MgCdHgS3 in P3m1 / r²SCAN+rVV10 / elastic constant C33 95.64 GPa / elastic constant C44 14.06 GPa / Poisson's ratio (Hill average) 0.378 / longitudinal speed of sound in a polycrystal 4.123 km/s / transverse speed of sound in a polycrystal 1.824 km/s / elastic Debye temperature 211.3 K
Ni9Zn3B2C3 in P-62m / GGA-PBE / computed gap between filled and empty bands at the mesh's k-points, which can be wider than the band gap (0 if under 0.1 eV) 0.00 eV
SrPbTa2O6 in Fm-3m / SevenNet-l3i5 (machine-learned potential) / shear modulus (Hill average) 66.82 GPa / Young's modulus (Hill average) 178.5 GPa / highest zone-centre vibration of the computed cell 715.5 cm⁻¹ / Poisson's ratio (Hill average) 0.336 / longitudinal speed of sound in a polycrystal 5.426 km/s / transverse speed of sound in a polycrystal 2.696 km/s
Mg2Zn3O5 in Cm / AM05 / computed band gap 1.7 eV; vs measured: Zn0.6Mg0.4O (alloy, wurtzite, P63mc): optical gap 4.35 eV (film, 298 K, direct-gap plot, excitonic edge, barrier layer, optical transmittance)
LaLiOS in P4/nmm / GGA-PBE / computed band gap 3.2 eV
W2MoReS8 in P3m1, external pressure of 4 GPa / GGA-PBE / density of states within about 0.4 eV of the Fermi level 0.238 states/eV per atom
GeSiO4 in P21/c, ε_[001] = +1.5%, uniaxial / HSE06@PBE / computed band gap 4.9 eV
tantalum trialuminide in Cmmm / optB88-vdW / lowest optical phonon at the zone centre (negative if imaginary) 39.74 cm⁻¹
aluminium, -3.6% biaxial (110) strain at constant perpendicular cell length / r2SCAN meta-GGA (remark: doubtful: it includes the strain energy of another functional's geometry) / energy relative to the unstrained cell 18.66 meV/atom
InGaSbAs in R3m / GGA-PBEsol / volume 29 Å³/atom
rutile germanium oxide, [100]–[001] shear strain: +4.5% / GGA-PBEsol / lowest optical phonon at the zone centre (negative if imaginary) 148.5 cm⁻¹ / mean electronic relative permittivity 4.408 / long-wavelength refractive index (mean over directions) 2.099; vs measured: unstrained GeO2 (P42/mnm): electronic permittivity 4.1 (in the basal plane); unstrained GeO2 (tetragonal, rutile, P42/mnm): refractive index 2.05
Sc2InN3 in C2/m / PET-OMat-S (machine-learned potential) / formation energy -1.2 eV/atom
SiO2 in P6222, -3% biaxial strain in the (0001) plane / GGA-PBEsol / hole mass (harmonic mean over directions) 2.189 m_e / energy relative to the unstrained cell 11.06 meV/atom / mean in-plane stress, positive in tension -4.180 GPa
TiV4Mo in F-43m, ε_[001] = -0.8%, uniaxial / GGA-PBEsol / density 6.859 g/cm³ / mean distance to the nearest neighbour 2.592 Å / shortest distance from V to its first shell of neighbours 2.454 Å / longest distance from V to its first shell of neighbours 2.475 Å / mean transverse strain 0.335 %
B1 cadmium(II) selenide / SevenNet-l3i5 (machine-learned potential) / longitudinal speed of sound in a polycrystal 3.881 km/s / transverse speed of sound in a polycrystal 2.014 km/s / elastic Debye temperature 233.4 K; vs measured: CdSe (P63mc): longitudinal speed of sound 3.86 km/s (300 K), Debye temperature 180 K; CdSe (hexagonal, class 6mm, P63mc): transverse speed of sound 1540 m/s (piezoelectrically stiffened shear mode v4D)
AlTiCN in P4/mmm, in the VTiCN lattice / LAK / density of states within about 0.2 eV of the Fermi level 0.043 states/eV per atom
Pb2BiNbO6 in Pmm2 / r²SCAN+rVV10 / mean electron effective mass 0.54 m_e
InAlB2N4 in R3m / PET-OMAD-S (machine-learned potential) / shear modulus (Hill average) 63.72 GPa / Young's modulus (Hill average) 174.0 GPa / elastic constant C11 264.0 GPa / elastic constant C12 214.7 GPa / elastic constant C13 106.5 GPa / elastic constant C33 600.7 GPa
LaInPb in I41md / GGA-PBE / volume 33 Å³/atom
Mg2CoMnO5 in Ima2 / r2SCAN meta-GGA / net magnetic moment 0.0 μB/atom
zinc-blende iron mononitride / DFT-LDA (remark: doubtful) / volume 9 Å³/atom; vs measured: volume 9.99 Å³/atom (diffraction)
TaNbSe5 in P1 / r2SCAN meta-GGA (remark: doubtful: the gap is so narrow that the bands may be inverted) / mean electron effective mass 0.59 m_e
Ti2GeSi3 in C2, -4.5% biaxial strain in the (001) plane / PET-OMat-S (machine-learned potential) / volume 14 Å³/atom
W3MoSe2Te6 in Pm / rVV10 (remark: doubtful: it includes the strain energy of another functional's geometry) / formation energy -0.1 eV/atom
ZnPb2O3, free-standing 2D crystal, in the ZnSn2O3 lattice / DFT-LDA / electron affinity 2.2 eV
chalcopyrite AGS in I-42d, biaxially strained by +3% in the (001) plane / GGA-PBE / lattice constant a 5.958 Å / lattice constant c 10.22 Å / density 4.424 g/cm³ / mean distance to the nearest neighbour 2.405 Å / shortest distance from Ga to its first shell of neighbours 2.339 Å / longest distance from Ga to its first shell of neighbours 2.339 Å; vs measured: unstrained AgGaS2 (chalcopyrite, I-42d): a = 5.753, c = 10.28 Å, density 4.7 g/cm³ (298 K)
Ta3NbS8, free-standing 2D crystal, ε_biax = +2% in plane / r2SCAN meta-GGA / work function 6.1 eV
HgZnS2 in P3m1 / GGA-PBE / formation energy -0.4 eV/atom
YHfCo11 in Imm2 / PET-OMat-S (machine-learned potential) / shear modulus (Hill average) 63.14 GPa / Young's modulus (Hill average) 166.3 GPa
Mn2Au in Cmcm / GGA-PBEsol / lattice constant a 3.608 Å / lattice constant b 11.74 Å / density 11.89 g/cm³ / mean distance to the nearest neighbour 2.576 Å / shortest distance from Mn to its first shell of neighbours 2.509 Å
W2MoSi6 in C222 / MACE-MPA-0 (machine-learned potential) / lowest optical phonon at the zone centre (negative if imaginary) 126.7 cm⁻¹
NiCu3Al3 in Cm / rSCAN / density of states within about 0.2 eV of the Fermi level 0.228 states/eV per atom